Simulation summary

## As4Ga3In4P3 in No. 8
r2SCAN results
theoretical maximum bandgap in the neighbourhood of the Fermi energy: 0.337 eV
theoretical energy gap between occupied and unoccupied states: 0.337 eV

## 2H-BaNiO3 in P63/mmc, Pt substituting for Ni, 1 in 6
HSE06 results
theoretical maximum bandgap in the neighbourhood of the Fermi energy: 2.851 eV
theoretical energy gap between occupied and unoccupied states: 2.851 eV

## Bi11O12Se9Sn in No. 38
HSE06 results
theoretical maximum bandgap in the neighbourhood of the Fermi energy: 1.263 eV
theoretical energy gap between occupied and unoccupied states: 0.000 eV

## O4Sn3 in No. 14, substitutional Si on the Sn site (3-fold site), sublattice concentration 1/12
HSE06 results
theoretical maximum bandgap in the neighbourhood of the Fermi energy: 1.856 eV
theoretical energy gap between occupied and unoccupied states: 1.856 eV
experimental value: O4Sn3 (P21/c): band gap = 2.61 eV (nanostructure, diffuse reflectance)

## Cd2HgSe6Zn3 in No. 156
HSE06 results
theoretical maximum bandgap in the neighbourhood of the Fermi energy: 1.130 eV
theoretical energy gap between occupied and unoccupied states: 1.130 eV

## HfO8SiTi2 in No. 35, substitutional Fe on the Ti site (site 2 of 2), sublattice concentration 1/4
HSE06 results
remark: doubtful
theoretical maximum bandgap in the neighbourhood of the Fermi energy: 1.662 eV

## AsAu2Ba4P in No. 10, substitutional Cu on the Au site (site 1 of 2), sublattice concentration 1/8
DD-PBE0 results
theoretical maximum bandgap in the neighbourhood of the Fermi energy: 1.217 eV
theoretical energy gap between occupied and unoccupied states: 1.217 eV

## GeN8Si2Sn3 in No. 160
optB88-vdW results
theoretical maximum bandgap in the neighbourhood of the Fermi energy: 1.179 eV
theoretical energy gap between occupied and unoccupied states: 1.179 eV

## Y2CS in R-3m, N substituting for C, 1 in 7
HSE06 results
theoretical maximum bandgap in the neighbourhood of the Fermi energy: 0.451 eV
theoretical energy gap between occupied and unoccupied states: 0.000 eV

## HgTeSe2 in C2/m, neutral Te vacancy, 36-atom cell
optB88-vdW results
theoretical maximum bandgap in the neighbourhood of the Fermi energy: 0.340 eV
theoretical energy gap between occupied and unoccupied states: 0.000 eV

## LiH3O2 in C2/m
PBEsol results
theoretical maximum bandgap in the neighbourhood of the Fermi energy: 4.857 eV
theoretical energy gap between occupied and unoccupied states: 4.857 eV

## WMoSeTe3 in P3m1, Sb substituting for W (next to 6 Se), 12.5% Sb
B1WC results
remark: doubtful: the moment doesn't fit the electron count, so bands are partly filled on this k-mesh
theoretical maximum bandgap in the neighbourhood of the Fermi energy: 0.282 eV
theoretical energy gap between occupied and unoccupied states: 0.000 eV
total spin magnetic moment of the cell: 0.500 μ_B
largest atomic spin magnetic moment: 0.098 μ_B

## Ni4O8Sr in No. 166, substitutional Al on the O site (site 2 of 2), sublattice concentration 1/16
HISS results
theoretical maximum bandgap in the neighbourhood of the Fermi energy: 2.189 eV
theoretical energy gap between occupied and unoccupied states: 2.189 eV
total spin magnetic moment of the cell: 9 μ_B
largest atomic spin magnetic moment: 1.765 μ_B

## As4In2SnZn in No. 121, substitutional P on the As site, sublattice concentration 1/16
HSE06 results
theoretical maximum bandgap in the neighbourhood of the Fermi energy: 0.564 eV
theoretical energy gap between occupied and unoccupied states: 0.564 eV

## Ge2Si in No. 8, neutral Ge vacancy defect (site 4 of 8), supercell size: 72 atoms
HSE06 results
remark: doubtful
theoretical maximum bandgap in the neighbourhood of the Fermi energy: 0.215 eV

## tetragonal SrHfO3 in I4/mcm, Ag substituting for Sr, 1 in 6
HSE06 results
remark: doubtful: the moment doesn't fit the electron count, so bands are partly filled on this k-mesh
theoretical maximum bandgap in the neighbourhood of the Fermi energy: 4.744 eV
theoretical energy gap between occupied and unoccupied states: 0.000 eV
total spin magnetic moment of the cell: 0.500 μ_B
largest atomic spin magnetic moment: 0.076 μ_B
experimental value: undoped SrHfO3 (cubic perovskite, Pm-3m): band gap = 6.1 eV

## In2Ge2O7 in Fd-3m, Au substituting for Ge, 1 in 8
WC results
remark: doubtful
theoretical maximum bandgap in the neighbourhood of the Fermi energy: 0.788 eV
experimental value: undoped In2Ge2O7 (C2/m): band gap = 4.43 eV

## SSe5Zn6 in No. 146, substitutional Ga on the Zn site (site 4 of 4), sublattice concentration 1/24
HSE06 results
remark: doubtful: the moment doesn't fit the electron count, so bands are partly filled on this k-mesh
theoretical maximum bandgap in the neighbourhood of the Fermi energy: 1.963 eV
theoretical energy gap between occupied and unoccupied states: 0.000 eV
total spin magnetic moment of the cell: 0.750 μ_B
largest atomic spin magnetic moment: 0.213 μ_B

## MoNNa5O4 in No. 63, substitutional S on the N site, sublattice concentration 1/4
HSE06 results
theoretical maximum bandgap in the neighbourhood of the Fermi energy: 1.978 eV
theoretical energy gap between occupied and unoccupied states: 1.978 eV
total spin magnetic moment of the cell: 1 μ_B

## tetragonal perovskite O3PbTi, substitutional Te on the Ti site, sublattice concentration 1/8
AK13 results
theoretical maximum bandgap in the neighbourhood of the Fermi energy: 2.326 eV
theoretical energy gap between occupied and unoccupied states: 2.326 eV

## AlCs2F6Na in No. 225, neutral Al vacancy defect, supercell size: 40 atoms
HSE06 results
theoretical maximum bandgap in the neighbourhood of the Fermi energy: 8.867 eV
theoretical energy gap between occupied and unoccupied states: 0.179 eV
total spin magnetic moment of the cell: 3 μ_B
largest atomic spin magnetic moment: 0.418 μ_B

## wakefieldite (O4VY), substitutional Ge on the O site, sublattice concentration 1/24
DSH results
theoretical maximum bandgap in the neighbourhood of the Fermi energy: 3.007 eV
theoretical energy gap between occupied and unoccupied states: 3.007 eV
total spin magnetic moment of the cell: 2 μ_B
largest atomic spin magnetic moment: 0.828 μ_B
experimental value: undoped O4VY (zircon, I41/amd): band gap = 3.8 eV (single crystal, optical absorption and reflectance)

## AcOCl in P4/nmm, neutral O vacancy, 24-atom cell
mBJ results
theoretical maximum bandgap in the neighbourhood of the Fermi energy: 3.724 eV
theoretical energy gap between occupied and unoccupied states: 1.953 eV

## FLaO4Te in No. 12
PBE0 results
theoretical maximum bandgap in the neighbourhood of the Fermi energy: 5.915 eV
theoretical energy gap between occupied and unoccupied states: 5.915 eV